Computed values

Formula & Space group & System & Functional & Remark & Result & experiment \\
\hline
antifluorite K$_{2}$O & - & - & PET-OMAD-S (machine-learned potential) & - & polycrystalline shear modulus in the Voigt-Reuss-Hill approximation 12.57 GPa; Hill Young's modulus E$_{H}$ 33.16 GPa; stiffness matrix element C11 63.12 GPa; stiffness matrix element C12 14.27 GPa; stiffness matrix element C44 7.78 GPa; Poisson's ratio (Hill) 0.319 & - \\
BN & P$\bar{6}$m2, hexagonal & initial space group P$\bar{6}$m2 & rev-vdW-DF2 & - & polycrystalline shear modulus in the Voigt-Reuss-Hill approximation 96.33 GPa; Hill Young's modulus E$_{H}$ 235.1 GPa; stiffness matrix element C11 889.1 GPa; stiffness matrix element C12 201.2 GPa; stiffness matrix element C13 -0.58 GPa & BN (phase not stated): Young's modulus = 83 GPa (ceramic, hot-pressed, 5% porosity); BN (zincblende, F-43m): shear modulus = 410 GPa (ceramic, resonance ultrasound spectroscopy with micromechanics correction) \\
ZnN2H4Se & P21 & - & PET-OMAD-S (machine-learned potential) & - & polycrystalline shear modulus in the Voigt-Reuss-Hill approximation 15.95 GPa; Hill Young's modulus E$_{H}$ 40.22 GPa; Poisson's ratio (Hill) 0.261; v$_{L}$ (polycrystal) 3.829 km/s; S-wave velocity of the polycrystalline material 2.179 km/s; elastic Debye temperature θ$_{D}$ 325.2 K & - \\
TaSbO$_{5}$ & Cmmm, orthorhombic & - & SevenNet-l3i5 (machine-learned potential) & - & polycrystalline shear modulus in the Voigt-Reuss-Hill approximation 73.23 GPa; Hill Young's modulus E$_{H}$ 194.1 GPa; highest Γ-point phonon frequency of the simulation cell 940.6 cm⁻¹; configurational energy (Cmcm ordering taken as zero) 5.447 meV/atom; Poisson's ratio (Hill) 0.325; v$_{L}$ (polycrystal) 6.628 km/s & - \\
ScAgBr$_{4}$ & P2/m, monoclinic & - & PET-OMat-S+D3(BJ) (machine-learned potential) & - & polycrystalline shear modulus in the Voigt-Reuss-Hill approximation 7.87 GPa; Hill Young's modulus E$_{H}$ 20.55 GPa; Poisson's ratio (Hill) 0.305 & - \\
WMoCoB$_{2}$ & Cmmm, orthorhombic & - & SevenNet-l3i5 (machine-learned potential) & - & polycrystalline shear modulus in the Voigt-Reuss-Hill approximation 110.2 GPa; Hill Young's modulus E$_{H}$ 298.0 GPa & - \\
SnGeO4 & Cmmm & - & PBEsol & - & polycrystalline shear modulus in the Voigt-Reuss-Hill approximation 106.9 GPa; Hill Young's modulus E$_{H}$ 275.4 GPa & - \\
VZrTi$_{2}$N$_{4}$ & C2/m, monoclinic & - & SevenNet-l3i5 (machine-learned potential) & - & polycrystalline shear modulus in the Voigt-Reuss-Hill approximation 129.0 GPa; Hill Young's modulus E$_{H}$ 333.4 GPa; Poisson's ratio (Hill) 0.292; v$_{L}$ (polycrystal) 8.511 km/s; S-wave velocity of the polycrystalline material 4.613 km/s; elastic Debye temperature θ$_{D}$ 709.8 K & - \\
Hg6S2SeTe3 & Cm & - & SevenNet-0 (machine-learned potential) & - & polycrystalline shear modulus in the Voigt-Reuss-Hill approximation 7.54 GPa; Hill Young's modulus E$_{H}$ 21.14 GPa & - \\
Al$_{4}$HfZrC$_{5}$ & R3m, rhombohedral & - & SevenNet-0 (machine-learned potential) & - & polycrystalline shear modulus in the Voigt-Reuss-Hill approximation 102.8 GPa; Hill Young's modulus E$_{H}$ 256.6 GPa; stiffness matrix element C11 331.5 GPa; stiffness matrix element C12 133.5 GPa; stiffness matrix element C13 73.89 GPa; stiffness matrix element C33 311.3 GPa & - \\
MnFe$_{2}$Co & P3m1, trigonal & - & MACE-MPA-0 (machine-learned potential) & - & polycrystalline shear modulus in the Voigt-Reuss-Hill approximation 74.51 GPa; Hill Young's modulus E$_{H}$ 187.2 GPa; stiffness matrix element C11 260.0 GPa; stiffness matrix element C12 105.3 GPa; stiffness matrix element C13 26.96 GPa; stiffness matrix element C33 312.5 GPa & - \\
Ge$_{2}$ZrTiO$_{6}$ & R3m, rhombohedral & - & SevenNet-0 (machine-learned potential) & - & polycrystalline shear modulus in the Voigt-Reuss-Hill approximation 27.85 GPa; Hill Young's modulus E$_{H}$ 75.76 GPa; stiffness matrix element C11 176.3 GPa; stiffness matrix element C12 100.5 GPa; stiffness matrix element C13 49.63 GPa; stiffness matrix element C33 108.4 GPa & - \\
Mg$_{3}$O$_{2}$Te & P$\bar{3}$m1, trigonal & - & SevenNet-0 (machine-learned potential) & doubtful: it relaxed to a cell whose proportions differ from the given one's by over 8% & polycrystalline shear modulus in the Voigt-Reuss-Hill approximation 22.49 GPa; Hill Young's modulus E$_{H}$ 62.31 GPa; stiffness matrix element C11 137.6 GPa; stiffness matrix element C12 90.38 GPa; stiffness matrix element C13 75.29 GPa; stiffness matrix element C33 91.87 GPa & - \\
TaNbN$_{2}$ & Imm2, orthorhombic & - & SevenNet-l3i5+D3(BJ) (machine-learned potential) & - & polycrystalline shear modulus in the Voigt-Reuss-Hill approximation 160.8 GPa; Hill Young's modulus E$_{H}$ 407.9 GPa; Poisson's ratio (Hill) 0.268; v$_{L}$ (polycrystal) 6.589 km/s; S-wave velocity of the polycrystalline material 3.709 km/s; elastic Debye temperature θ$_{D}$ 557.2 K & - \\
Ga$_{2}$AlN$_{3}$ & Imm2, orthorhombic & - & PBE & - & polycrystalline shear modulus in the Voigt-Reuss-Hill approximation 108.2 GPa; Hill Young's modulus E$_{H}$ 270.0 GPa & - \\
B2 PdAl & Pm-3m & - & PBEsol & - & polycrystalline shear modulus in the Voigt-Reuss-Hill approximation 55.80 GPa; Hill Young's modulus E$_{H}$ 151.0 GPa; stiffness matrix element C11 207.9 GPa; stiffness matrix element C12 152.3 GPa; stiffness matrix element C44 88.63 GPa; Poisson's ratio (Hill) 0.353 & - \\
Ga$_{2}$BAsSb$_{2}$ & Imm2, orthorhombic & - & PET-OMat-S (machine-learned potential) & - & polycrystalline shear modulus in the Voigt-Reuss-Hill approximation 34.74 GPa; Hill Young's modulus E$_{H}$ 87.42 GPa; Poisson's ratio (Hill) 0.258; hardness (Vickers, empirical estimate) 5.245 GPa; v$_{L}$ (polycrystal) 4.418 km/s; S-wave velocity of the polycrystalline material 2.522 km/s & - \\
In$_{4}$AlP$_{3}$As$_{2}$ & R3m, rhombohedral & - & PET-OMat-S (machine-learned potential) & - & polycrystalline shear modulus in the Voigt-Reuss-Hill approximation 30.17 GPa; Hill Young's modulus E$_{H}$ 76.95 GPa; stiffness matrix element C11 102.1 GPa; stiffness matrix element C12 37.05 GPa; stiffness matrix element C13 30.45 GPa; stiffness matrix element C33 113.5 GPa & - \\
MoGeC$_{2}$ & P3m1, trigonal & - & PET-OMAD-S (machine-learned potential) & - & polycrystalline shear modulus in the Voigt-Reuss-Hill approximation 43.17 GPa; Hill Young's modulus E$_{H}$ 120.8 GPa; stiffness matrix element C11 293.7 GPa; stiffness matrix element C12 133.0 GPa; stiffness matrix element C13 145.9 GPa; stiffness matrix element C33 377.5 GPa & - \\
YSc$_{2}$N$_{3}$ & Immm, orthorhombic & - & PET-OMAD-S (machine-learned potential) & - & polycrystalline shear modulus in the Voigt-Reuss-Hill approximation 141.0 GPa; Hill Young's modulus E$_{H}$ 338.3 GPa; Poisson's ratio (Hill) 0.200; v$_{L}$ (polycrystal) 8.666 km/s; S-wave velocity of the polycrystalline material 5.308 km/s; elastic Debye temperature θ$_{D}$ 757.5 K & - \\
Cd$_{2}$AsCl & P3m1, trigonal & - & PBE+D3(BJ) & - & polycrystalline shear modulus in the Voigt-Reuss-Hill approximation 6.44 GPa; Hill Young's modulus E$_{H}$ 18.05 GPa; stiffness matrix element C11 56.70 GPa; stiffness matrix element C12 46.27 GPa; stiffness matrix element C13 18.14 GPa; stiffness matrix element C33 30.52 GPa & - \\
Mg$_{5}$CuO$_{6}$ & C2/m, monoclinic & - & SevenNet-0 (machine-learned potential) & - & polycrystalline shear modulus in the Voigt-Reuss-Hill approximation 87.57 GPa; Hill Young's modulus E$_{H}$ 220.8 GPa; Poisson's ratio (Hill) 0.261; v$_{L}$ (polycrystal) 8.213 km/s; S-wave velocity of the polycrystalline material 4.673 km/s; elastic Debye temperature θ$_{D}$ 725.2 K & - \\
MnNi2TiO6 & R3 & - & PET-OMat-S (machine-learned potential) & - & polycrystalline shear modulus in the Voigt-Reuss-Hill approximation 84.85 GPa; Hill Young's modulus E$_{H}$ 219.0 GPa; stiffness matrix element C11 310.8 GPa; stiffness matrix element C12 128.5 GPa; stiffness matrix element C13 113.3 GPa; stiffness matrix element C33 247.2 GPa & - \\
Ru5Ni & P-3m1 & - & SevenNet-l3i5 (machine-learned potential) & - & polycrystalline shear modulus in the Voigt-Reuss-Hill approximation 78.59 GPa; Hill Young's modulus E$_{H}$ 214.5 GPa; stiffness matrix element C11 371.7 GPa; stiffness matrix element C12 224.0 GPa; stiffness matrix element C13 186.1 GPa; stiffness matrix element C33 442.2 GPa & - \\